At the a learned potential, at 300 K with vibrations, on a structure that the potential relaxed and DFT didn't level, V5B3C (#63) shows a vibrationally corrected equilibrium volume at 300 K (machine learning interatomic potential) of 9.72 Å3/atom.

According to perturbation theory (r2SCAN), Ba2AlNbO6 (#225) (temperature: 600, bands: hse06, carriers: electrons, doping: 21) has a high-frequency dielectric constant ε∞ used in the AMSET calculation of 4.5.

At the Boltzmann equation in PET-MAD, on a structure that the potential relaxed and DFT didn't level, LaInS3 (#62) (temperature: 300) shows an average lattice thermal conductivity at 300 K from the Boltzmann transport equation with a machine-learned potential of 1.66 W/(m·K), a κL along the highest-κL direction (BTE, MLIP, 300 K) of 2.02 W/(m·K), a LTC in the most thermally resistive direction at 300 K from the phonon Boltzmann equation with MLIP force constants of 1.47 W/(m·K), a max/min LTC anisotropy at 300 K (MLIP-BTE) of 1.38, a directionally averaged lattice thermal conductivity κL of the isotopically pure crystal at 300 K from the phonon BTE with an ML potential of 1.66 W/(m·K) and an average phonon linewidth-to-frequency ratio at 300 K from the Boltzmann transport equation with a machine-learned interatomic potential of 3.7 %.

According to HSE, In2SeS (#15) has a calculated lowest direct bandgap of 1.83 eV.

At the vdW-DF3-opt2 level, alpha-GeTe shows an E_form of -0.11 eV atom⁻¹. Experimentally, it has a formation enthalpy of -7.8 kcal/mol (298 K).

According to GGA-PBEsol, SrIr2Ge2 (#139) has an intrinsic resistivity at 300 K of 18.1 micro-ohm cm.

At the an optimally tuned hybrid (PBE-based) level, Sr3SnS4 (#160) shows an optimally tuned short-range exact-exchange fraction of 30.5 % and a spatial spread of the Wannier orbital on which the hybrid functional is tuned of 4.30 Å².

According to a learned potential, which relaxed it where DFT didn't, Na3AuO (#221) has a V (MLIP-relaxed) of 18.84 Å3/atom, a formation energy E_f from a purely MLIP-based relaxation of -0.868 eV atom⁻¹ and an energy above hull after MLIP-only relaxation of 71 meV/atom.

According to r2SCAN+rVV10, MgIn2SnP4 (#111) has a calculated band gap Eg of 1.01 eV.

At the r2SCAN+rVV10 level, BaSi2 (P6/mmm) shows a calculated band gap Eg of 0.00 eV. Measurements on BaSi2 (Pnma) find a band gap of 1.24 eV (diffuse reflectance).

At the HSE level, AlSnO(BO3) (Pnma) shows a calculated lowest direct bandgap of 3.66 eV. When it is measured, the band gap is 3.73 eV (powder, UV/Vis diffuse reflectance).

At the r2SCAN+rVV10 level, Ba3HBr5 (Amm2) shows a net magnetization of 0.00 Bohr magnetons per atom.

According to r2SCAN+U, CoMnO2 (#156) has a site magnetic moment (max.) of 3.98 μB, a Js of 0.00 T and an energetic preference for ferromagnetism over the lowest-lying alternative ordering of -112 meV per magnetic atom.

According to r²SCAN, Li7Cu2Au2Si4 (P-42m) has a net magnetization of 0.00 Bohr magnetons per atom.

According to r²SCAN, MoO3 (#9) has an E_form of -2.05 eV atom⁻¹. In the lab, MoO3 (MoO3 type, Pnma) shows a formation enthalpy of -745.6 kJ/mol (298 K).

At the r2SCAN+rVV10 level, NaAu2Bi (#191) shows a volume per atom of 33.0 Å3/atom.